{"compound": "rhombohedral Nb₂CSi", "space_group": "R-3m", "method": "PET-MAD-S 1.6 (machine-learned potential)", "bulk modulus [GPa]": 197}
{"compound": "orthorhombic Hg₄PTe₂Br", "space_group": "Pmm2", "method": "PET-MAD-S 1.6 (machine-learned potential)", "bulk modulus [GPa]": 31}
{"compound": "ZrN", "space_group": "Fm-3m", "system": "on the lattice of TiN", "method": "MACE-MPA-0 (machine-learned potential)", "bulk modulus [GPa]": 677, "observed": "unstrained ZrN (cubic rocksalt, Fm-3m): bulk modulus = 249 GPa"}
{"compound": "hexagonal AgInPb₂", "space_group": "P-6m2", "method": "DFT-LDA", "bulk modulus [GPa]": 57}
{"compound": "rhombohedral AgMg", "space_group": "R-3m", "method": "MACE-MPA-0 (machine-learned potential)", "bulk modulus [GPa]": 56, "observed": "AgMg (Pm-3m): bulk modulus = 66.2 GPa (single crystal, 250 K, adiabatic)"}
{"compound": "cubic InN", "space_group": "F-43m", "method": "DFT (PBE)", "bulk modulus [GPa]": 120, "observed": "InN (wurtzite, P63mc): bulk modulus = 140 GPa (X-ray)"}
{"compound": "monoclinic InAl₇P₅As₃", "space_group": "Cm", "method": "GFN1-xTB (tight binding)", "bulk modulus [GPa]": 66}
{"compound": "orthorhombic AlW₆", "space_group": "Fmmm", "method": "PET-OMAD-S (machine-learned potential)", "bulk modulus [GPa]": 262}
{"compound": "double perovskite Cs₂AgInBr₆", "method": "r2SCAN meta-GGA", "bulk modulus [GPa]": 26}
{"compound": "cubic TlBr", "space_group": "Fm-3m", "system": "constrained to the TlI lattice", "method": "rSCAN", "bulk modulus [GPa]": 8, "observed": "unstrained TlBr (CsCl type, Pm-3m): bulk modulus = 22.43 GPa (single crystal, 300 K, adiabatic, ultrasonic pulse)"}
{"compound": "hexagonal B₄N₃P", "space_group": "P-6m2", "method": "GFN1-xTB (tight binding)", "remark": "doubtful: it relaxed to a cell whose proportions differ from the given one's by over 8%", "bulk modulus [GPa]": 116}
{"compound": "tetragonal Mn₆RuPtC₂", "space_group": "P4/mmm", "method": "SevenNet-l3i5 (machine-learned potential)", "bulk modulus [GPa]": 179}
{"compound": "tetragonal Hf₄RuN₅", "space_group": "I4/mmm", "method": "PET-MAD-S 1.6 (machine-learned potential)", "bulk modulus [GPa]": 229}
{"compound": "rutile MgF₂", "space_group": "P4₂/mnm", "method": "r2SCAN meta-GGA", "bulk modulus [GPa]": 109, "observed": "bulk modulus = 101.6 GPa (rutile, isothermal, converted from adiabatic, ultrasonic)"}
{"compound": "trigonal In₂AlP₂As", "space_group": "P3m1", "system": "constrained to the In₂GaP₂As lattice", "method": "DFT (PBEsol)", "bulk modulus [GPa]": 68}
{"compound": "NaSnP", "space_group": "P63mc", "method": "r2SCAN+D3(BJ)", "bulk modulus [GPa]": 37}
{"compound": "Pt", "space_group": "Fm-3m", "method": "DFT (PBEsol)", "bulk modulus [GPa]": 290, "observed": "bulk modulus = 278.3 GPa (298 K, isothermal)"}
{"compound": "tetragonal Ca₂AlTaO₆", "space_group": "P4/mmm", "method": "MACE-MPA-0 (machine-learned potential)", "bulk modulus [GPa]": 180}
{"compound": "cubic perovskite YAlO₃", "space_group": "Pm-3m", "method": "DFT (PBE)", "bulk modulus [GPa]": 201, "observed": "YAlO3 (GdFeO3-type perovskite, Pnma): bulk modulus = 192 GPa (isothermal, from high-pressure compression)"}
{"compound": "hexagonal WMoN₂", "space_group": "P6₃/mmc", "method": "DFT (PBE)", "bulk modulus [GPa]": 367}
{"compound": "orthorhombic InGaPAs", "space_group": "Pmm2", "method": "DFT-LDA", "bulk modulus [GPa]": 72}
{"compound": "Ta3VC4", "space_group": "Pm-3m", "method": "DFT (PBEsol)", "bulk modulus [GPa]": 335}
{"compound": "tetragonal In₂NSb", "space_group": "P-4m2", "method": "PET-MAD-S 1.6 (machine-learned potential)", "bulk modulus [GPa]": 71}
{"compound": "trigonal ZrSSe", "space_group": "P3m1", "method": "DFT-LDA", "bulk modulus [GPa]": 41}